compound	symmetry	system	functional	result	expt.
Ba4CaTe5	I4/mmm	(110) in-plane biaxial strain of +2.4%, no out-of-plane cell relaxation	DFT-HSE06	calculated lowest direct bandgap 2.345 eV; elastic strain energy 11.36 meV atom⁻¹; mean in-plane normal stress in the tension-positive convention 1.694 GPa	-
α-SnS	Pnma	-1.2% biaxial strain in the (010) plane	DFT (LDA)	calculated lowest direct bandgap 1.041 eV	unstrained SnS (alpha-SnS, orthorhombic Pnma): smallest direct gap = 1.39 eV (single crystal, 27 K, spectroscopic ellipsometry)
Mg2SO	Cmmm	shear strain of +5.4% between the [010] and [100] directions	r²SCAN+D3(BJ)-ATM	calculated lowest direct bandgap 2.839 eV	-
Co4P4SeS3	R3	-	DFT-HSE06	calculated lowest direct bandgap 2.334 eV	-
KLaTi2O6	C2/m	ε_[010] = +2%, uniaxial	r²SCAN+D3(BJ)-ATM	calculated lowest direct bandgap 3.981 eV	-
MgCd2STe2	Cm	-	DFT-HSE06	calculated lowest direct bandgap 1.899 eV	-
γ-GaSe	R3m	ε_[11-20] = +1.6%, uniaxial	PBE0	calculated lowest direct bandgap 2.365 eV	unstrained GaSe (R3m): band gap = 2.1 eV (Photoluminescence)
MgTe	P42/mnm	at a pressure of 0.5 GPa	evGW@r²SCAN	calculated lowest direct bandgap 4.462 eV	MgTe (F-43m) at ambient pressure: band gap = 3.5 eV (quoted in the Experimental column of Table 1)
TeSe2	C2/m	ε_[001] = +2%, uniaxial	optB88-vdW	calculated lowest direct bandgap 0.259 eV	-
Li3PO4	I-42m	-	M08-SO	calculated lowest direct bandgap 11.28 eV	Li3PO4 (Pnma): optical gap = 8.16 eV (single crystal, 293 K, optical absorption edge at K = 100 cm-1)
Rb2Ga2SiGe	P-6m2	(0001) in-plane biaxial strain of +3%, no out-of-plane cell relaxation	DFT-HSE06	calculated lowest direct bandgap 0.409 eV; elastic strain energy 19.64 meV atom⁻¹; mean in-plane normal stress in the tension-positive convention 3.235 GPa	-
Cs3F2Br	P-3m1	(10-10) in-plane biaxial strain of -4.5%, no out-of-plane cell relaxation	DFT-PBEsol	calculated lowest direct bandgap 4.540 eV	-
K2CaIBr3	Cm	ε_[010] = +1%, uniaxial	DD-RSH-CAM	calculated lowest direct bandgap 6.228 eV	-
SrCaHgF6	Imm2	-	DD-PBE0	calculated lowest direct bandgap 7.550 eV	-
Mg3BN3	P4/mmm	under biaxial strain of +0.8% in the (001) plane	DFT-HSE06	calculated lowest direct bandgap 1.506 eV	-
KLuSe2	P-3m1	-	RS-DDH	calculated lowest direct bandgap 3.862 eV	-
Hg2Zn4Se3Te3	P3m1	-	PBE0	calculated lowest direct bandgap 0.842 eV	-
SrPb5Te6	C2/m	at 1.5 GPa	M08-SO	calculated lowest direct bandgap 3.139 eV	-
MgTiO3	R3c	fixed MgSnO3 cell	DFT-HSE06	calculated lowest direct bandgap 5.143 eV	unstrained MgTiO3 (geikielite, R-3): band gap = 3.7 eV
BaSF6	C2	-	HISS+SOC	calculated lowest direct bandgap 7.060 eV	-
HfZrN2O	I4mm	under uniaxial strain of +1.5% in the [110] direction, other dimensions fixed	DD-r²SCANH	calculated lowest direct bandgap 3.583 eV	-
ScInGa2N4	R-3m	-	sX-LDA	calculated lowest direct bandgap 2.718 eV	-
Al7N2P5	R3m	-	HISS	calculated lowest direct bandgap 1.499 eV	-
Ti2Sn3S7Se3	P3m1	ε_[11-20] = +1.5%, uniaxial	HSE06+D3(BJ)	calculated lowest direct bandgap 0.863 eV; elastic strain energy 2.305 meV atom⁻¹; stress along the uniaxial loading direction (positive for tension) 2.201 GPa	-